Calculations on M'-YTaO4 in P2/c (-2% uniaxial strain along [001]) with DFT-PBEsol yield a cell volume per atom of 12.0 Å³/atom. When unstrained YTaO4 (P2/c) is measured, the volume is 12.25 Å³/atom (diffraction).
Calculations on Ga5AlN6 in P3m1 (+1% uniaxial strain along [11-20]) with DFT-PBE yield a calculated bandgap energy of 2.23 eV.